PET-OMat-S (machine-learned potential) gives CdHgZnTe3 (P1) (Cm order with 71% unlike pairs) a volume of 34 Å³ per atom.
DFT (LDA) gives ZrMoC2 (R-3m) a density of states within about 0.2 eV of the Fermi level of 0.316 states/eV per atom and a mean Fermi velocity of 5.058 10⁵ m/s.
DFT-PBE gives Hg2MgZn3Se6 (P1) (P1 order with 50% unlike pairs) a volume of 27 Å³ per atom.
WC predicts that cotunnite (lead(II) chloride) ((010) plane strained biaxially by +2.25%) has a computed smallest direct gap of 3.828 eV. In experiments on unstrained PbCl2 (orthorhombic, Pnma), the band gap is 4.86 eV (5 K, from n=1 and n=2 excitons, assumed hydrogenic, exciton series).
DFT-r2SCAN predicts that magnesium hafnate (MgHfO3) (P4mm) (remark: doubtful) has an energy of formation of -3.1 eV per atom.
DFT-PBEsol predicts that KBiHf2O6 (Amm2) (-0.75% biaxial strain in the (100) plane) has a longest distance from Hf to its first shell of neighbours of 2.127 Å and a strain normal to the (100) plane of 0.451 %.
HSE06@PBE predicts that K3Au3Sb2 (potassium gold antimonide) (R-3m) (+1.5% uniaxial strain parallel to [0001]) has a computed band gap of 1.6 eV.
MS2 predicts that high quartz (silica) (remark: doubtful: it includes the strain energy of another functional's geometry) has an energy of formation of -2.7 eV per atom. Measurements on SiO2 (alpha, P3121) find a formation enthalpy of -910.94 kJ/mol (298 K).
DFT-PBEsol predicts that face-centered cubic yttrium has an elastic constant C44 of 35.17 GPa.
DFT (LDA) predicts that NaBiS2 (R-3m) (+1.6% biaxial strain in the (0001) plane, other dimensions held) (remark: doubtful) has a hole mass (harmonic mean over directions) of 0.743 m_e.
PBE+U predicts that BiMnBO4 (Cmce) has a net moment of 0.0 μB per atom.
PET-OMat-S (machine-learned potential) gives GaAlSb2 (P3m1) an energy of formation of -0.1 eV per atom.
DFT-PBE predicts that Al3B5C (Amm2) ((001) plane strained biaxially by +1.5%) has a volume of 9 Å³ per atom.
DFT (LDA) predicts that In2PSb (P-4m2) (remark: without LO-TO splitting) has a top optical phonon of 286 cm⁻¹.
DFT-r2SCAN gives a two-dimensional structure of GeSb2Se4 (remark: doubtful) an ionization potential of 5.0 eV.
WC predicts that FeCoB2 (iron cobalt boride) (Pmc21) has a net moment of 0.3 μB per atom.
rev-vdW-DF2 gives MoWP2Br2 (P-6m2) a lattice constant a of 3.225 Å, a lattice constant c of 12.41 Å, a density of 7.453 g/cm³, a mean distance to the nearest neighbour of 2.551 Å, a shortest distance from P to its first shell of neighbours of 2.458 Å and a longest distance from P to its first shell of neighbours of 2.458 Å.
PBE+D3(BJ) gives MoSeS (C2/m) (+2% biaxial strain in the (100) plane, other dimensions held) a mean distance to the nearest neighbour of 2.454 Å, a shortest distance from Mo to its first shell of neighbours of 2.409 Å and a longest distance from Mo to its first shell of neighbours of 2.546 Å.
DFT-PBE predicts that Ga4P3As (Amm2) (P = 6 GPa) has a computed band gap of 1.3 eV. In the lab, GaP0.75As0.25 (alloy, F-43m) shows a band gap of 2.12 eV (300 K, indirect, single-crystal epitaxial film, optical measurement).
MACE-MPA-0 (machine-learned potential) gives AgCsF3 perovskite ((001) plane strained biaxially by +4.5%) a volume of 20 Å³ per atom. In experiments on unstrained AgCsF3 (I4/mcm), the volume is 17.94 Å³/atom (diffraction).
DFT-PBEsol predicts that Au3Ag2Cu2In2 (P3m1) has a lattice constant a of 4.523 Å, a lattice constant c of 8.436 Å, a density of 12.92 g/cm³ and a mean distance to the nearest neighbour of 2.701 Å.
DFT-PBEsol gives lithium hydroxide (LiOH) (R3m) (-1.5% uniaxial strain parallel to [0001]) a volume of 7 Å³ per atom. Measurements on unstrained LiOH (P4/nmm) find a volume of 9.08 Å³/atom (diffraction).
GLLB-SC gives WMoTe4 (tungsten molybdenum telluride) (P-6m2) (+3.6% shear deformation between [1-100] and [0001]) a computed smallest direct gap of 1.229 eV.
DFT-PBE gives a sheet of WMoS4 (+1% uniaxial strain in its plane, at right angles to a shortest lattice vector) an ionization potential of 5.8 eV.
PET-OMat-S (machine-learned potential) gives B1 zirconium nitride (+1% uniaxial strain parallel to [111]) a volume of 12 Å³ per atom. Experimentally, unstrained ZrN (Fm-3m) has a volume of 11.99 Å³/atom (diffraction).
DFT-PBE predicts that lanthanum zirconate (La2Zr2O7) (Fd-3m) has a mean electron mass of 0.92 electron masses.
TPSS gives WMo intermetallic (Cmmm) (+1.6% uniaxial strain parallel to [001]) a density of states within about 0.2 eV of the Fermi level of 0.542 states/eV per atom and a mean Fermi velocity of 7.667 10⁵ m/s.
DFT-r2SCAN predicts that beta-NaFeO2-type LGSe has a hole mass (harmonic mean over directions) of 0.600 m_e.
CHGNet 0.3.0 (machine-learned potential) gives Pd8In3Sn intermetallic (P-6m2) a volume of 17 Å³ per atom.
PET-OMAD-S (machine-learned potential) predicts that HZO (HfZrO4) (Pc) has a volume of 11 Å³ per atom.
DFT-r2SCAN predicts that molybdenum phosphide (MoP) (P-6m2) ((10-10) plane strained biaxially by -2%) has a volume of 14 Å³ per atom. As measured, unstrained MoP (P-6m2) has a volume of 14.35 Å³/atom (diffraction).
DFT-HSE06 predicts that Mn3IrP (P-4m2) has a net moment of 0.0 μB per atom.